Simulation summary

Calculations on KSbSe2 (P2/c) (+4.5% uniaxial strain along [001]) with DFT (PBE) yield a lattice parameter a of 6.701 angstrom, a cell length b of 6.599 angstrom, a length of lattice vector c of 14.14 angstrom, a D_calc of 3.746 g/cm^3, an avg. NN distance r_NN of 2.773 angstrom and a shortest Sb–neighbor distance in the first coordination shell of 2.610 angstrom.
With DFT (PBEsol), we obtain for monoclinic AuCr2GaO4 (#12) (-2% biaxial strain parallel to (001)) (remark: not the ground state) a lattice parameter a of 12.38 angstrom, a cell length b of 2.869 angstrom, a length of lattice vector c of 5.103 angstrom, a D_calc of 8.023 g/cm^3, an avg. NN distance r_NN of 1.978 angstrom and a shortest O–neighbor distance in the first coordination shell of 1.939 angstrom.
Calculations on orthorhombic As3GaIn2 (#44) with DFT (PBE) yield a lattice parameter a of 4.266 angstrom, a cell length b of 12.81 angstrom, a length of lattice vector c of 6.047 angstrom, a D_calc of 5.268 g/cm^3, an avg. NN distance r_NN of 2.555 angstrom and a shortest In–neighbor distance in the first coordination shell of 2.661 angstrom.
Measurements on Pd (Fm-3m) find a = 3.89 Å (fcc, 298 K) and a density of 12.02 g/cm³ (at STP). Calculations on cubic Pd (palladium) (#225) with DFT (PBE) yield a lattice parameter a of 3.942 angstrom, a D_calc of 11.54 g/cm^3 and an avg. NN distance r_NN of 2.787 angstrom.
In experiments on InPPt5 (P4/mmm), a = 3.947, c = 6.974 Å (tetragonal 1-5-1 layered structure, 300 K, synchrotron powder XRD). Calculations on tetragonal InPPt5 (#123) with DFT (PBE) yield a lattice parameter a of 3.995 angstrom, a length of lattice vector c of 7.077 angstrom, a D_calc of 16.48 g/cm^3, an avg. NN distance r_NN of 2.561 angstrom, a shortest In–neighbor distance in the first coordination shell of 2.825 angstrom and a maximum first-shell In–neighbour separation r_max of 2.906 angstrom.
Experiment gives HfCl4 (P2/c) a = 6.327, b = 7.377, c = 6.2 Å (diffraction, on the paper's own axes) and a density of 3.9 g/cm³. With PBE+D3(BJ), we obtain for monoclinic HfCl4 (hafnium tetrachloride) (#13) a lattice parameter a of 6.307 angstrom, a cell length b of 7.388 angstrom, a length of lattice vector c of 6.175 angstrom, a D_calc of 3.899 g/cm^3, an avg. NN distance r_NN of 2.376 angstrom and a conventional unit cell angle β of 108.5 °.
Calculations on trigonal CNbTa (#156) (-0.75% biaxial strain parallel to (0001)) with DFT (PBEsol) yield a lattice parameter a of 3.079 angstrom, a length of lattice vector c of 4.957 angstrom, a D_calc of 11.66 g/cm^3, an avg. NN distance r_NN of 2.172 angstrom, a shortest Ta–neighbor distance in the first coordination shell of 2.170 angstrom and a maximum first-shell Ta–neighbour separation r_max of 2.170 angstrom.
As measured, BaMnO3 (P63/mmc) has a = 5.669, c = 9.375 Å (β, hexagonal, X-ray diffraction). As measured, BaMnO3 (β, hexagonal, P63/mmc) has a density of 6.11 g/cm³ (X-ray density). Calculations on 4H-BaMnO3 (P63/mmc) with DFT (PBEsol) (remark: not the ground state) yield a lattice parameter a of 5.616 angstrom, a length of lattice vector c of 9.183 angstrom, a D_calc of 6.363 g/cm^3, an avg. NN distance r_NN of 2.089 angstrom, a shortest Mn–neighbor distance in the first coordination shell of 1.899 angstrom and a maximum first-shell Mn–neighbour separation r_max of 1.924 angstrom.
In the lab, unstrained CaPt5 (P6/mmm) shows a = 5.322, c = 4.368 Å. Calculations on hexagonal CaPt5 (#191) (+2% biaxial strain parallel to (11-20)) with DFT (PBEsol) yield a lattice parameter a of 5.373 angstrom, a length of lattice vector c of 4.460 angstrom, a D_calc of 15.40 g/cm^3, an avg. NN distance r_NN of 2.727 angstrom, a shortest Pt–neighbor distance in the first coordination shell of 2.615 angstrom and a maximum first-shell Pt–neighbour separation r_max of 2.721 angstrom.
Calculations on HfTiS4 (P-3m1) (+1.2% uniaxial strain along [0001]) with PBE+D3(BJ) yield a lattice parameter a of 3.491 angstrom, a length of lattice vector c of 11.41 angstrom, a D_calc of 4.890 g/cm^3, an avg. NN distance r_NN of 2.478 angstrom, a shortest Ti–neighbor distance in the first coordination shell of 2.440 angstrom and a maximum first-shell Ti–neighbour separation r_max of 2.440 angstrom.
With DFT (PBEsol), we obtain for monoclinic GeNi2Si (#11) ([100] axis strained uniaxially by +1.2%) a lattice parameter a of 5.290 angstrom, a cell length b of 3.351 angstrom, a length of lattice vector c of 5.655 angstrom, a D_calc of 7.225 g/cm^3, an avg. NN distance r_NN of 2.296 angstrom and a shortest Ge–neighbor distance in the first coordination shell of 2.332 angstrom.
Calculations on orthorhombic HfNbO4 (#59) (+1.5% biaxial strain parallel to (001)) with DFT (PBE) yield a lattice parameter a of 3.628 angstrom, a cell length b of 3.646 angstrom, a length of lattice vector c of 10.31 angstrom, a D_calc of 8.169 g/cm^3, an avg. NN distance r_NN of 2.065 angstrom and a shortest O–neighbor distance in the first coordination shell of 2.054 angstrom.